Computed values

Task: estimate the PBEsol result for Ba2ZrTiO6 (P4mm).
Answer: unit cell dimension a 5.730 angstrom, lattice parameter c 4.168 angstrom, density 6.185 g/cc and mean nearest-neighbour (NN) spacing 2.130 angstrom

Task: estimate the PBEsol result for Ni$_4$TiAs$_2$ (P4$_2$/mnm, no. 136) (uniaxial strain ∥ [110]: +1.5%).
Answer: unit cell dimension a 6.911 angstrom, lattice parameter c 3.686 angstrom, density 8.159 g/cc, mean nearest-neighbour (NN) spacing 2.368 angstrom, shortest Ni nearest-neighbour distance 2.293 angstrom and longest Ni bond length in the first coordination shell 2.559 angstrom

Q: What does PBEsol give for Ni$_3$PdGe$_2$Si$_2$ (Pm, no. 6) (at 7.5 gigapascals)?
A: The unit cell dimension a is 5.432 angstrom, the b-axis lattice constant is 3.242 angstrom, the lattice parameter c is 5.741 angstrom, the density is 7.948 g/cc, the mean nearest-neighbour (NN) spacing is 2.314 angstrom and the shortest Pd nearest-neighbour distance is 2.421 angstrom.

Task: estimate the PBEsol result for monoclinic ZrO$_2$.
Answer: unit cell dimension a 5.128 angstrom, b-axis lattice constant 5.213 angstrom, lattice parameter c 5.295 angstrom, density 5.865 g/cc, mean nearest-neighbour (NN) spacing 2.083 angstrom and lattice angle β of the conventional cell 99.61 degrees
When it is measured, a = 5.145, b = 5.208 Å (monoclinic (baddeleyite), on the paper's own axes) and the density is 5.7 g/cm³ (monoclinic, given as specific gravity).

Task: estimate the PBEsol result for CdZn3S4 (P3m1).
Answer: unit cell dimension a 3.855 angstrom, lattice parameter c 12.74 angstrom, density 4.424 g/cc and mean nearest-neighbour (NN) spacing 2.339 angstrom

Task: estimate the r2SCAN result for Ge$_5$Si$_2$C$_3$ (Cm, no. 8).
Answer: unit cell dimension a 21.09 angstrom, b-axis lattice constant 2.859 angstrom, lattice parameter c 4.767 angstrom, density 5.373 g/cc, mean nearest-neighbour (NN) spacing 2.032 angstrom and lattice angle β of the conventional cell 101.8 degrees

Q: What does r2SCAN give for VW2N3 (Amm2)?
A: The unit cell dimension a is 2.797 angstrom, the b-axis lattice constant is 2.834 angstrom, the lattice parameter c is 14.63 angstrom, the density is 13.19 g/cc, the mean nearest-neighbour (NN) spacing is 2.134 angstrom and the shortest N nearest-neighbour distance is 2.118 angstrom.

Q: What does PBE give for Ni4Si3Ge (Pm) (+3% uniaxial strain along [100])?
A: The unit cell dimension a is 5.412 angstrom, the b-axis lattice constant is 3.276 angstrom, the lattice parameter c is 5.725 angstrom, the density is 6.409 g/cc, the mean nearest-neighbour (NN) spacing is 2.315 angstrom and the shortest Si nearest-neighbour distance is 2.293 angstrom.

Task: estimate the PBE result for TiZr$_2$HfO$_8$ (I$\bar{4}$, no. 82).
Answer: unit cell dimension a 5.059 angstrom, lattice parameter c 10.54 angstrom, density 6.611 g/cc, mean nearest-neighbour (NN) spacing 1.984 angstrom, shortest Ti nearest-neighbour distance 1.863 angstrom and longest Ti bond length in the first coordination shell 1.863 angstrom

Task: estimate the PBEsol result for MnNi (P4/mmm, no. 123) (uniaxial strain ∥ [001]: +1.5%).
Answer: unit cell dimension a 2.465 angstrom, lattice parameter c 3.626 angstrom, density 8.564 g/cc, mean nearest-neighbour (NN) spacing 2.465 angstrom, shortest Ni nearest-neighbour distance 2.465 angstrom and longest Ni bond length in the first coordination shell 2.515 angstrom
Experimentally, unstrained MnNi (L1_0, P4/mmm) has a = 2.6, c = 3.55 Å (small primitive tetragonal cell).

Q: What does PBE give for NiAs-type VP?
A: The unit cell dimension a is 3.139 angstrom, the lattice parameter c is 6.259 angstrom, the density is 5.092 g/cc and the mean nearest-neighbour (NN) spacing is 2.395 angstrom.
When it is measured, a = 3.18, c = 6.22 Å (NiAs type) and the density is 4.993 g/cm³ (X-ray).

Task: estimate the PBE result for TaSiC$_2$ (P3m1, no. 156).
Answer: unit cell dimension a 3.221 angstrom, lattice parameter c 11.02 angstrom, density 7.817 g/cc, mean nearest-neighbour (NN) spacing 1.976 angstrom, shortest Ta nearest-neighbour distance 2.032 angstrom and longest Ta bond length in the first coordination shell 2.181 angstrom